Simulation summary

Be3MgO4 (I-42m), Ga substituting for Mg, 1 in 8
functional: r2SCAN
lattice parameter a: 4.043 angstrom
c lattice constant: 7.823 angstrom
avg. dopant–NN distance (4 neighbors): 1.981 angstrom
relative change in volume per atom: 0.802 %

Al3PAsSb (P3m1), neutral As-on-P antisite, 24-atom cell
functional: r2SCAN
calculated largest energy gap near the Fermi level: 0.728 eV
calculated occupied-unoccupied gap: 0.728 eV

SiGeO4 (P2_1), (100) slab, 4.4 Å film
functional: PBEsol
film thickness t from the outermost nuclear positions: 2.334 angstrom
shortest interatomic distance d_min: 1.605 angstrom

Al6P3Sb2As (C2), (100) slab, 18.4 Å film
functional: HSE06@PBE
calculated bandgap energy: 1.36 eV

Li2FeNiO4 (I-4m2), (100) slab, 5.9 Å film
functional: LDA
average distance from each atom to its closest neighbor: 1.881 angstrom
film thickness t from the outermost nuclear positions: 4.207 angstrom
shortest interatomic distance d_min: 1.808 angstrom

rhombohedral antimony selenide, 2D sheet, 1 layer
functional: PBE+D3(BJ)
calculated direct gap E_g,dir: 0.893 eV
experiment: bulk Sb2Se3 (orthorhombic, Pnma): smallest direct gap 1.17 eV (298 K)

orthorhombic magnesium silicon nitride
functional: PBEsol
calculated bandgap energy: 4.04 eV
experiment: band gap 5.6 eV (wurtzite-type superstructure, orthorhombic, powder, X-ray absorption and emission spectroscopy)

A15 Ta3Au
functional: SevenNet-0 (machine-learned potential)
bulk modulus B_0: 202 GPa

SnSiSSe3, 2D sheet
functional: PBEsol
remark: doubtful
ionization energy: 5.81 eV

2H-niobium disulfide, 2D sheet, 4 layers
functional: PBE+D3(BJ)
workfunction: 6.09 eV

CuZn2GaS4 (I-42m), Sn substituting for Ga, 1 in 4
functional: PET-OMat-S (machine-learned potential)
substitution energy: 1.66 eV

TiTaSi4 (F222), neutral titanium antisite on the tantalum site, 36-atom cell
functional: WC
DOS near E_F (about ±0.4 eV): 0.279 states/eV per atom

Bi2InSbS6 (Cm)
functional: r2SCAN+D3(BJ)
calculated density: 5.683 g cm⁻³
average distance from each atom to its closest neighbor: 2.551 angstrom
lattice parameter a: 14.48 angstrom
lattice parameter b: 3.797 angstrom
c lattice constant: 9.042 angstrom
β (conventional cell): 95.19 degrees

In6As3SbP2 (P31m)
functional: r2SCAN
heat of formation: -0.35 eV/atom

wurtzite cadmium oxide, (11-20) slab, 3.6 Å film
functional: r2SCAN
ionization energy: 5.85 eV

Sn2GeSi (P3m1), (11-20) slab, 4.3 Å film, hydrogen-capped
functional: PBEsol
γ (relative to bulk and molecular H2): 0.124 J m-2

ZB indium phosphide
functional: WC
polycrystalline shear modulus in the Voigt-Reuss-Hill approximation: 31.75 GPa
isotropic Young's modulus in the Voigt–Reuss–Hill (VRH) scheme: 82.15 GPa
elastic stiffness constant C11: 93.63 GPa
elastic stiffness constant C12: 52.71 GPa
elastic stiffness constant C44: 42.63 GPa
polycrystalline Poisson's ratio ν (Hill average): 0.294
experiment: shear modulus 34.3 GPa (isotropic average of measured elastic constants), Young's modulus 92 GPa (zincblende, single crystal, 300 K, any direction within (111) plane, derived from measured elastic constants, ultrasound velocity), C11 102.2 GPa (zinc blende, 300 K), C12 57.6 GPa (single crystal, 298 K), C44 46 GPa (cubic ZnS structure), Poisson's ratio 0.292 (isotropic average of measured elastic constants)

W2MoS4Se2, iron-on-tungsten substitution (next to 6 S) in a sheet, 25% Fe
functional: r2SCAN
thickness between the outermost atoms: 3.405 angstrom
avg. dopant–NN distance (6 neighbors): 2.359 angstrom
per-atom area change ΔA/A_0: 0.220 %

In2Al4NAs5 (P3m1), neutral As vacancy (site 2 of 5), 36-atom cell, from the pure elements
functional: r2SCAN
remark: doubtful: it includes the strain energy of another functional's geometry
E_form: 4.30 eV

Hf4TiSe10 (C2/m), Bi substituting for Hf (site 2 of 2), 12.5% Bi
functional: PBE+D3(BJ)
lattice parameter a: 32.25 angstrom
lattice parameter b: 3.718 angstrom
c lattice constant: 5.965 angstrom
avg. dopant–NN distance (6 neighbors): 2.854 angstrom
relative change in volume per atom: 1.629 %

SnGeW2O10 (Pm)
functional: SevenNet-0 (machine-learned potential)
bulk modulus B_0: 19 GPa

vanadium monoboride (Fm-3m), (110) slab, 7.6 Å film
functional: PBE
DOS near E_F (about ±0.2 eV): 0.773 states/eV per atom

Cd3ZnSe2Te2 (P3m1), (11-20) slab, 4.4 Å film
functional: PBE
ionization energy: 5.74 eV

Hf4ZrS10 (C2/m), 2D sheet, 2 layers
functional: PBE+D3(BJ)
conduction band minimum below the vacuum level: 5.24 eV